Compound  Symmetry  System  Functional  Result  experimental value
Li₂AuGe  F4̄3m  -  r2SCAN  formation energy -0.50 eV/atom  -
FeB-type hafnium monosilicide  -  ε_[100] = +0.5%, uniaxial  PBE  volume 17.2 Å³/atom  unstrained HfSi (Pnma): volume 16.97 Å³/atom (diffraction)
hexagonal tungsten mononitride  P6̄m2  at 4 gigapascals  PET-MAD-S 1.6 (machine-learned potential)  volume 10.0 Å³/atom  WN (P-6m2) at ambient pressure: volume 10.23 Å³/atom (diffraction)
CoZnO₂  P3m1  -  SevenNet-l3i5 (machine-learned potential)  volume 12.3 Å³/atom  -